When triclinic Sn2HfGe3Se12 in P1 is calculated with LDA, the calculated smallest direct gap is 1.193 eV.
When monoclinic TiTe3 in P21/m (-1.5% uniaxial strain along [100]) is calculated with r²SCAN+D3(BJ), the lattice constant a is 5.801 Å, the lattice constant b is 3.754 Å, the lattice constant c is 9.980 Å, the density is 6.672 g/cm³, the mean distance to the nearest neighbour is 2.801 Å and the shortest distance from Te to its first shell of neighbours is 2.783 Å.
We ran HSE06 on Cu2ZnTiS2Se2 in Fmm2 and found that its mean electron mass is 1.13 m_e.
When rhombohedral Hf2TiSe6 in R-3 (on the lattice of Hf2ZrSe6) is calculated with evGW0@r²SCAN, the calculated smallest direct gap is 1.950 eV.
When C6H18AlCl3N2 in Pnma is calculated with rVV10, the volume is 9.8 Å³/atom. In the lab, it shows a volume of 10.38 Å³/atom (203 K, diffraction).
We ran PBEsol on Mg3Hg2SeTe4 in R3m (-2% biaxial strain in the (0001) plane) and found that its calculated smallest direct gap is 0.371 eV.
We ran vdW-DF2 on Ta6FeAl2 in P-62m and found that its density of states within about 0.2 eV of the Fermi level is 0.668 states/eV per atom.
When S2I in C2/m is calculated with HSE06+D3(BJ), the energy of formation is 0.03 eV/atom.
When monoclinic K2N2Cl in C2/m is calculated with r²SCAN, the calculated band gap is 0.00 eV.
We ran PBEsol on Co7Si in Fm-3m and found that its energy of formation is -0.13 eV/atom.
When monoclinic LaY3Ge2Mo2O16 in C2 is calculated with HSE06, the calculated band gap is 3.71 eV.
We ran SOGGA on hexagonal Ru7Co3 in P-6m2 and found that its density of states within about 0.2 eV of the Fermi level is 0.956 states/eV per atom, its spin polarisation near the Fermi level is -6.36 % and its largest spin moment on one atom is 1.189 μB.
We ran HSE06+BSE on H3PO4 in Cm and found that its binding energy of the lowest direct exciton is 1.441 eV, its energy of the lowest bright exciton is 6.785 eV and its refractive index at 589 nm with excitons is 1.587. In the lab, H3PO4 (P21/c) shows a refractive index of 1.455 (at 589 nm, least principal value).
When orthorhombic GeAsSe in Pnna (+1.5% biaxial strain in the (001) plane) is calculated with r²SCAN+D3(BJ), the longest distance from Ge to its first shell of neighbours is 2.489 Å and the strain normal to the (001) plane is -1.573 %.
We ran r²SCAN on rhombohedral Ca4Co3Ir3Pb2 in R-3m (+3% biaxial strain in the (0001) plane) and found that its density of states within about 0.4 eV of the Fermi level is 0.670 states/eV per atom, its spin polarisation near the Fermi level is -22.01 %, its largest spin moment on one atom is 1.886 μB, its energy relative to the unstrained cell is 17.98 meV/atom and its mean in-plane stress, positive in tension is 4.688 GPa.
We ran MACE-MPA-0+D3(BJ) (machine-learned potential) on rhombohedral PtZr3S6Se2 in R-3m and found that its shear modulus (Hill average) is 18.50 GPa, its Young's modulus (Hill average) is 48.38 GPa, its elastic constant C11 is 75.28 GPa, its elastic constant C12 is 26.96 GPa, its elastic constant C13 is 25.13 GPa and its elastic constant C33 is 71.73 GPa.